Simulation summary

When unstrained Sb (R-3m) is measured, the volume is 30.20 Å³/atom (diffraction). rhombohedral Sb [R-3m] (-2.25% biaxial strain in the (10-10) plane) was studied in PBEsol, where its volume equals 29.1 Å³ per atom.
When unstrained GaN (P63mc) is measured, the volume is 11.52 Å³/atom (diffraction). Within MACE-MPA-0 (machine-learned potential), wurtzite GaN ((0001) in-plane biaxial strain of +4.5%) is found to have a volume of 12.6 Å³ per atom.
Within MACE-MPA-0 (machine-learned potential), SrCaZr2O6 [I-42m] is found to have a volume of 14.0 Å³ per atom.
K2TeBrF6 [Fm-3m] (at 4 gigapascals) was studied in r²SCAN, where its volume equals 20.2 Å³ per atom.
Experimentally, BaVS3 (P63/mmc) has a volume of 22.06 Å³/atom (diffraction). hexagonal BaVS3 was studied in PBE, where its volume equals 22.4 Å³ per atom.
ordered Ga0.5Al0.5Sb0.25P0.25As0.5 [Ama2] was studied in r²SCAN, where its volume equals 23.6 Å³ per atom.
Within PET-OMat-S (machine-learned potential), CoNiB [Fmmm] is found to have a volume of 8.6 Å³ per atom.
Within PBE, Sn4GePb3 [Pm] is found to have a volume of 37.6 Å³ per atom.
Measurements on unstrained SnO (P4/nmm) find a volume of 17.48 Å³/atom (diffraction). Within optB88-vdW, alpha-SnO [P4/nmm] (+1.5% biaxial strain in the (001) plane) is found to have a volume of 19.9 Å³ per atom.
RbNi2F6 [C2/c] was studied in PBE+U, where its volume equals 15.1 Å³ per atom.
Zn7S4Se3 [R3m] (ordered, space group R3m, 29% unlike pairs) was studied in SevenNet-0+D3(BJ) (machine-learned potential), where its volume equals 20.8 Å³ per atom.
Fe4Co3Ni [Cmmm] (-1.5% biaxial strain in the (001) plane) was studied in PBEsol, where its volume equals 10.9 Å³ per atom.
Within r²SCAN, CaWO3 [Pm-3m] (at 6 gigapascals) is found to have a volume of 12.0 Å³ per atom.
Within Tersoff (force field), ordered Ge0.3Si0.7 [R3m] ((010) in-plane biaxial strain of +0.8%) is found to have a volume of 21.0 Å³ per atom.
GeBiSb3Te7 [P3m1] ((0001) in-plane biaxial strain of -3.6%) was studied in rev-vdW-DF2, where its volume equals 31.0 Å³ per atom.
HfMoPt8 [P-1] (+1.2% uniaxial deformation along [001]) was studied in PET-MAD-S 1.6 (machine-learned potential), where its volume equals 15.8 Å³ per atom.
Within PBE, ordered GaP0.25As0.5Sb0.25 [Pm] is found to have a volume of 24.5 Å³ per atom.
Fe2Si [P63/mmc] was studied in PBEsol, where its volume equals 10.8 Å³ per atom.
Y2Mn2S7 [Fd-3m] (in the ferromagnetic phase) was studied in PBEsol, where its volume equals 19.3 Å³ per atom.
Within PBEsol, ordered PbHf0.5Ti0.5O3 [P4/mmm] is found to have a volume of 13.0 Å³ per atom.
Within PET-OMAD-S (machine-learned potential), Ta2NbN3 [P-6] is found to have a volume of 11.3 Å³ per atom.
In2SbAs [P-4m2] (P-4m2 order with 67% unlike pairs) was studied in PBE, where its volume equals 32.7 Å³ per atom.
Experiment gives unstrained SnCu (P63/mmc) a volume of 19.33 Å³/atom (diffraction). NiAs-type SnCu [P6_3/mmc] (-3% uniaxial deformation along [0001]) was studied in r²SCAN+SOC, where its volume equals 18.3 Å³ per atom.
Measurements on unstrained ZnO (P63mc) find a volume of 11.90 Å³/atom (293 K, diffraction). ZnO [F-43m] ((111) in-plane biaxial strain of -1%) was studied in LDA+U, where its volume equals 10.6 Å³ per atom.